manganese silicide (Mn<sub>2</sub>Si<sub>5</sub>) (P4/mmm) by PBE → N(E) within ~0.4 eV of E<sub>F</sub> 0.627 states/eV per atom, spin polarization P close to the Fermi level -23.86 %, largest single-site spin moment (m<sub>max</sub>) 0.487 μB
perovskite sodium antimonate by PBEsol → mean atomic volume 11.5 A^3/atom [expt.: volume = 11.21 Å³/atom (diffraction)]
AuCuSn2 (Pmma), +3% uniaxial strain along [010] by PBE → lattice parameter along the a axis 5.438 Å, b lattice parameter 4.350 Å, cell parameter along the c axis 7.377 Å, volumetric mass density 9.477 g/cc, average nearest-neighbor distance 2.727 Å, distance from gold to the closest atom in its first coordination shell 2.719 Å
NiAs-type molybdenum mononitride (P6<sub>3</sub>/mmc), under biaxial strain of +3% in the (0001) plane by SevenNet-0 (machine-learned potential) → ΔE vs. the undeformed cell 30.73 meV per atom, mean biaxial stress (tension positive) 15.07 GPa
KBiZr2Se6 (P4/mmm) by PBEsol (remark: doubtful) → N(E) within ~0.2 eV of E<sub>F</sub> 0.181 states/eV per atom
Cu2OSe (P-4m2) by PBE → formation energy from the elements -0.29 eV per atom
WSiC2 (P3m1) by PBEsol → bulk modulus 234 GPa
MnTe (manganese telluride) (P6<sub>3</sub>/mmc) by revPBE → Fermi velocity averaged over the Fermi surface 3.416 10⁵ m/s, largest single-site spin moment (m<sub>max</sub>) 3.705 μB [expt.: ordered moment = 4.35 μB (single crystal, for Mn, single-crystal neutron diffraction at 90 K)]
lanthanum aluminum carbide (LaAl<sub>3</sub>C<sub>3</sub>) (P6<sub>3</sub>/mmc), under biaxial strain of -2.4% in the (0001) plane by PBEsol (remark: doubtful) → ΔE vs. the undeformed cell 17.20 meV per atom
reidite (zirconium silicate) (I4<sub>1</sub>/a), under biaxial strain of -1% in the (100) plane by PBEsol → harmonic mean of the directional hole effective masses 1.371 m_e, ΔE vs. the undeformed cell 2.684 meV per atom, mean biaxial stress (tension positive) -4.105 GPa
MgCu2-type ScNi<sub>2</sub>, under biaxial strain of -0.5% in the (001) plane by PBEsol → N(E) within ~0.2 eV of E<sub>F</sub> 0.709 states/eV per atom, ΔE vs. the undeformed cell 0.475 meV per atom, mean biaxial stress (tension positive) -1.079 GPa
MnZnTe<sub>3</sub>O<sub>8</sub> (C2) by PBE+U → largest single-site spin moment (m<sub>max</sub>) 4.610 μB
InSb<sub>3</sub>Se<sub>3</sub>Te<sub>3</sub>, 2D form by LDA → calculated minimum direct band gap 0.831 eV
SnWO5 (Pm), +1.5% biaxial strain in the (001) plane, other dimensions held by HSE06@PBE → calculated band-gap energy 2.16 eV
intermetallic WMoCuAl<sub>5</sub> (P4/mmm), biaxially strained by +3% in the (110) plane, cell otherwise fixed by PBE → ΔE vs. the undeformed cell 29.69 meV per atom, mean biaxial stress (tension positive) 10.04 GPa
WMoS<sub>2</sub>Se<sub>2</sub> (P3m1) by GFN1-xTB (tight binding) → mean atomic volume 18.3 A^3/atom
intermetallic Ni<sub>3</sub>Cu<sub>3</sub>Sn<sub>2</sub> (Amm2), under biaxial strain of +1.2% in the (001) plane by PBEsol → calculated band-gap energy 0.00 eV
B2NP (P3m1), +1% uniaxial strain along [1-100] by GFN1-xTB (tight binding) → softest optical mode frequency at q = 0 (negative if unstable) 266.6 cm⁻¹
rock-salt tungsten carbide, biaxially strained by -1.5% in the (110) plane, cell otherwise fixed by PBEsol → average nearest-neighbor distance 2.140 Å, distance from tungsten to the closest atom in its first coordination shell 2.140 Å, maximum distance from W to its first-shell neighbors 2.156 Å
tungsten molybdenum nitride (WMoN<sub>2</sub>) (P-3m1) by PBE → mean atomic volume 10.2 A^3/atom
Ti2Nb2CN3 (I4/mmm), +1.2% shear strain between [110] and [001] by LDA → N(E) within ~0.2 eV of E<sub>F</sub> 0.407 states/eV per atom, ΔE vs. the undeformed cell 0.713 meV per atom, τ 1.904 GPa
Sn5S2SeTe2 (I4mm), at 6 GPa by PET-OMat-S (machine-learned potential) → mean atomic volume 26.0 A^3/atom
intermetallic Mo<sub>6</sub>PtAl (Pm-3) by SevenNet-0 (machine-learned potential) (remark: without LO-TO splitting) → top zone-centre optical mode 256 cm⁻¹
hcp tantalum (P6<sub>3</sub>/mmc) by optB88-vdW → N(E) within ~0.2 eV of E<sub>F</sub> 1.336 states/eV per atom
magnesium zinc oxide (Mg<sub>3</sub>Zn<sub>4</sub>O<sub>7</sub>) (R3m) by SevenNet-l3i5 (machine-learned potential) → mean atomic volume 12.3 A^3/atom
tantalum tin selenide (TaSnSe<sub>4</sub>) (P2/m) by PBE+D3(BJ) → mean atomic volume 24.2 A^3/atom
intermetallic CoFe (Cmmm), +3% uniaxial strain parallel to [100] by PBEsol → mean atomic volume 11.1 A^3/atom [expt.: unstrained CoFe (Pm-3m): volume = 11.66 Å³/atom (diffraction)]
B<sub>2</sub>Al<sub>5</sub>As<sub>5</sub>Sb<sub>2</sub> (R3m) by PBEsol → harmonic mean of the directional hole effective masses 0.280 m_e
intermetallic WPb<sub>2</sub> (P6<sub>2</sub>22) by PBEsol → volumetric mass density 15.28 g/cc, average nearest-neighbor distance 2.958 Å, lattice parameter along the a axis 5.460 Å, cell parameter along the c axis 7.554 Å, avg. NN distance at the Pb site (10 neighbors) 3.082 Å
ReSeS (rhenium sulfide selenide) (P-6m2), same cell size and shape as WSeS by PBE+D3(BJ) → calculated band-gap energy 0.00 eV [expt.: unstrained ReSeS (alloy, P-1): optical gap = 1.39 eV (exciton peak in optical absorption)]
orthorhombic perovskite barium titanate, under biaxial strain of -3% in the (010) plane by PBE (remark: without LO-TO splitting) → top zone-centre optical mode 528 cm⁻¹ [expt.: unstrained BaTiO3 (Amm2): highest zone-centre phonon = 532 cm⁻¹ (Raman scattering)]
platinum cobalt silicide (PtCo<sub>5</sub>Si<sub>3</sub>) (Amm2), same cell size and shape as PtPd<sub>5</sub>Si<sub>3</sub> by r2SCAN (remark: doubtful: the cell isn't fully relaxed) → N(E) within ~0.2 eV of E<sub>F</sub> 0.553 states/eV per atom, spin polarization P close to the Fermi level -41.96 %, largest single-site spin moment (m<sub>max</sub>) 1.699 μB